According to MACE-MPA-0 (machine-learned potential), Sn2SiGeO8 (space group Immm) has a Voigt–Reuss–Hill shear modulus of 113.0 GPa, a VRH Young's modulus of 286.3 GPa, a highest Gamma-point phonon wavenumber of the calculated cell of 777.2 cm-1 and an enthalpy of mixing ΔH_mix from the Cmmm end members SnSiO4 and SnGeO4 of 2.442 meV atom⁻¹.
At the SevenNet-0 (machine-learned potential) level, MgZn2Cd3O6 (space group Cm) shows a Voigt–Reuss–Hill shear modulus of 28.21 GPa, a VRH Young's modulus of 77.85 GPa, a highest Gamma-point phonon wavenumber of the calculated cell of 519.9 cm-1 and an enthalpy of mixing ΔH_mix from the P31m end members MgZn5O6 and MgCd5O6 of 3.255 meV atom⁻¹.
At the PBE+D3(BJ) level, BiScTe3 (space group Cm) shows a Voigt–Reuss–Hill shear modulus of 23.18 GPa, a VRH Young's modulus of 57.51 GPa and a Poisson's ratio νH in the Hill approximation of 0.240.
According to PET-OMat-S (machine-learned potential), Ru2CoCuAl8 (space group P4/mmm) has a Voigt–Reuss–Hill shear modulus of 69.28 GPa, a VRH Young's modulus of 172.9 GPa and a highest Gamma-point phonon wavenumber of the calculated cell of 444.2 cm-1.
According to MACE-MPA-0 (machine-learned potential), SnSiGeO6 (space group P1) has a Voigt–Reuss–Hill shear modulus of 21.52 GPa, a VRH Young's modulus of 52.04 GPa, a highest Gamma-point phonon wavenumber of the calculated cell of 939.1 cm-1, an enthalpy of mixing ΔH_mix from the C2 end members SnSi2O6 and SnGe2O6 of 3.150 meV atom⁻¹, a Poisson's ratio νH in the Hill approximation of 0.209 and a polycrystalline longitudinal sound velocity of 3.918 km s⁻¹.
According to SevenNet-0 (machine-learned potential), PtAgCu3 (space group R3m) has a Voigt–Reuss–Hill shear modulus of 39.21 GPa, a VRH Young's modulus of 107.7 GPa, an elastic constant C11 of 234.5 GPa, an elastic constant C12 of 135.0 GPa, an elastic constant C13 of 91.15 GPa and an elastic constant C33 of 193.3 GPa.
Experiment gives BAs (F-43m) a shear modulus of 128 GPa (zinc blende, single crystal, from measured elastic constants), a Young's modulus of 388 GPa (cubic, single crystal), a C11 of 291 GPa (single crystal, 295 K, picosecond interferometry), a C12 of 79.5 GPa (cubic, single crystal, 298 K), a C44 of 173 GPa (single crystal, 295 K, picosecond interferometry) and a Poisson's ratio of 0.22 (cubic). At the r²SCAN level, cubic BAs shows a Voigt–Reuss–Hill shear modulus of 136.8 GPa, a VRH Young's modulus of 310.8 GPa, an elastic constant C11 of 290.2 GPa, an elastic constant C12 of 68.08 GPa, an elastic constant C44 of 157.3 GPa and a Poisson's ratio νH in the Hill approximation of 0.136.
At the Stillinger-Weber (force field) level, CdZn5Te2SSe3 (space group Cm) shows a Voigt–Reuss–Hill shear modulus of 32.31 GPa, a VRH Young's modulus of 84.47 GPa, a highest Gamma-point phonon wavenumber of the calculated cell of 413.1 cm-1, an enthalpy of mixing ΔH_mix from the Cm end members CdZn5S3Se3 and CdZn5Te3Se3 of 3.601 meV atom⁻¹, a Poisson's ratio νH in the Hill approximation of 0.307 and a polycrystalline longitudinal sound velocity of 4.664 km s⁻¹.